First-principles data

formula	symmetry	case	theory	remark	top optical phonon [cm⁻¹]	observed
intermetallic AgZnBi	C2/m, #12	-	GGA-PBEsol	without LO-TO splitting	164	-
intermetallic V2Ga	Cmcm, #63	-	PET-MAD-S 1.6 (machine-learned potential)	without LO-TO splitting	315	-
intermetallic Ti8NiCd3	P4/mmm, #123	-	GGA-PBEsol	without LO-TO splitting	299	-
NaHgSe (sodium mercury selenide)	C2/m, #12	-	GGA-PBEsol	without LO-TO splitting	227	-
LaFeIrAsP	C222, #21	-	PET-OMat-S (machine-learned potential)	without LO-TO splitting	399	-
C2H5N7O4	P21/c	at 0.5 GPa	rVV10	without LO-TO splitting	3302	-
Al4NP2Sb	P3m1, #156	-	PET-OMat-S (machine-learned potential)	without LO-TO splitting	683	-
MgCd3Zn2S6	P3m1	-	PET-OMAD-S+D3(BJ) (machine-learned potential)	without LO-TO splitting	403	-
intermetallic AuZn8	I4/mmm, #139	-	PET-MAD-S 1.6 (machine-learned potential)	without LO-TO splitting	168	-
intermetallic CoPtPd2	Pmmm, #47	-	EAM (force field)	without LO-TO splitting	238	-
BiFe2F9 (bismuth iron fluoride)	P321, #150	-	PET-OMat-S (machine-learned potential)	not the ground state; doubtful: it relaxed to a cell whose proportions differ from the given one's by over 8%; without LO-TO splitting	590	-
LiHgSeH	R-3m, #166	-	PET-OMat-S (machine-learned potential)	without LO-TO splitting	1606	-
intermetallic CoCu4Ti7	Cmm2, #35	-	MACE-MPA-0 (machine-learned potential)	without LO-TO splitting	279	-
LaPdAs (lanthanum palladium arsenide)	I41md, #109	-	MACE-MPA-0 (machine-learned potential)	without LO-TO splitting	191	-
MnSi6	Cmcm	-	PET-OMat-S (machine-learned potential)	without LO-TO splitting	533	-
MgS	F-43m	-	r²SCAN	doubtful: two programs disagree under PBEsol; without LO-TO splitting	336	MgS (Fm-3m): highest zone-centre phonon 240 cm⁻¹ (infrared spectroscopy)
intermetallic Ba4RuAu	C2/m, #12	-	MACE-MPA-0 (machine-learned potential)	without LO-TO splitting	94	-
V3HfCN3	P4/mmm, #123	-	PET-OMat-S (machine-learned potential)	without LO-TO splitting	746	-
Co3Ni4	R3	-	MEAM (force field)	without LO-TO splitting	306	-
intermetallic Cu2Ir	Cmcm, #63	-	MACE-MPA-0 (machine-learned potential)	without LO-TO splitting	213	-
Pb5HgSeTe5	P3m1, #156	-	GFN1-xTB (tight binding)	without LO-TO splitting	180	-
BaHfS3	R-3	-	MACE-MPA-0 (machine-learned potential)	without LO-TO splitting	338	-
Mg2Al2O5 (magnesium aluminum oxide)	P63/mmc, #194	-	MACE-MPA-0 (machine-learned potential)	without LO-TO splitting	683	-
intermetallic Ca5Li2	C2/c, #15	-	MACE-MPA-0 (machine-learned potential)	doubtful; without LO-TO splitting	239	-
KSbCl4	C2/m, #12	-	rev-vdW-DF2	without LO-TO splitting	241	-
Ga4PAsSb2	I-42m, #121	-	PET-OMat-S (machine-learned potential)	without LO-TO splitting	309	-
intermetallic Rh8Cu	I4/mmm, #139	-	SevenNet-l3i5 (machine-learned potential)	without LO-TO splitting	200	-
intermetallic SrCa3Ni4	P3m1, #156	-	PET-OMat-S (machine-learned potential)	without LO-TO splitting	273	-
MgCuInTe3	Cm	-	PET-OMat-S+D3(BJ) (machine-learned potential)	without LO-TO splitting	267	-
FeCo2Ni	P4/mmm	-	MACE-MPA-0 (machine-learned potential)	without LO-TO splitting	239	-
Sc6PSb5	C2/m, #12	-	PET-MAD-S 1.6 (machine-learned potential)	without LO-TO splitting	263	-
Sc2SSe2	R3m, #160	-	SevenNet-l3i5+D3(BJ) (machine-learned potential)	without LO-TO splitting	321	-